According to r²SCAN, tetragonal NiCu₈Sb₃ (space group I4̄m2) (remark: doubtful) has an average DOS within approximately ±0.4 eV of the Fermi level of 0.338 states/eV per atom.
At the PET-MAD-S 1.6 (machine-learned potential) level, cubic Cs₂SnI₆ (space group Fm3̄m) (-0.75% biaxial strain in the (001) plane) shows an atomic volume of 44.6 A^3/atom. When unstrained Cs2SnI6 (Fm-3m) is measured, the volume is 43.67 Å³/atom (293 K, diffraction).